Computed values

## ZnO (F-43m), under biaxial strain of -1.2% in the (001) plane
DFT-PBEsol results
theoretical density: 5.740 g cm⁻³
mean nearest-neighbour distance: 1.970 Å
shortest center-to-vertex distance in the Zn coordination polyhedron: 1.970 Å
longest Zn–neighbour distance in the first coordination sphere: 1.970 Å
out-of-plane strain ε_⊥ for the (001) orientation: 1.835 %
experiment: unstrained ZnO (P63mc): density 5.61 g/cm³ (bulk)

## MoP (P-6m2), under biaxial strain of +1.5% in the (10-10) plane
vdW-DF results
cell volume per atom: 15.5 Å3/atom
experiment: unstrained MoP (P-6m2): volume 14.35 Å³/atom (diffraction)

## Ag₂BaS₂ (P-3m1)
DFT-HSE06 results
computed band gap E_g: 2.03 eV

## O3-RhNaO₂ (R-3m), under biaxial strain of -1.5% in the (0001) plane
DFT-PBEsol results
min. optical phonon freq. at Γ (imag. as negative): 179.2 cm^-1
lattice thermal conductivity at 300 K, averaged over x, y and z: 38.22 W m-1 K-1
κ_L perpendicular to c at 300 K: 52.97 W m-1 K-1
lattice thermal conductivity in the c direction at 300 K: 8.732 W m-1 K-1
mean phonon thermal conductivity κ_ph at 300 K, excluding phonon-isotope scattering: 38.27 W m-1 K-1

## GaSb, uniaxially strained by +1% along [001]
r2SCAN+rVV10 results
computed smallest direct gap: 0.421 eV
experiment: unstrained GaSb (F-43m): band gap 0.8 eV (80 K, optical absorption edge)

## TiSiC2 (P3m1)
AM05 results
remark: doubtful: it includes the strain energy of another functional's geometry
formation energy: -0.09 eV/atom

## PtHfSi (F-43m)
PET-OMat-S (machine-learned potential) results
bulk modulus B_0: 178 GPa

## GaAs, under biaxial strain of -3% in the (001) plane
DFT-PBEsol results
cell volume per atom: 21.9 Å3/atom
experiment: unstrained GaAs (F-43m): volume 22.59 Å³/atom (diffraction)